## 4H-Ge (P63/mmc)
DFT (PBEsol) results
elastic constant C44: 38.26 GPa
Poisson's ratio (Hill average): 0.217
Vickers hardness (empirical estimate): 6.720 GPa
longitudinal speed of sound in a polycrystal: 4.822 km/s
transverse speed of sound in a polycrystal: 2.899 km/s
elastic Debye temperature: 336.8 K
experiment: Ge (Fd-3m): Poisson's ratio = 0.28, longitudinal speed of sound = 5.41 km/s, transverse speed of sound = 3.26 km/s, Debye temperature = 374 K (compiled low-temperature limit); Ge (diamond, Fd-3m): Knoop hardness = 780 kgf/mm² (300 K)

## Ti (#225)
DFT (PBEsol) results
elastic constant C44: 59.64 GPa
Poisson's ratio (Hill average): 0.355
longitudinal speed of sound in a polycrystal: 5.900 km/s
transverse speed of sound in a polycrystal: 2.798 km/s
elastic Debye temperature: 367.0 K
experiment: Ti (P63/mmc): Poisson's ratio = 0.345 (polycrystal), longitudinal speed of sound = 6100 m/s, or 6.1 km/s (typical value), transverse speed of sound = 3.12 km/s (at room temperature); Ti (α, A3, P63/mmc): Debye temperature = 415 K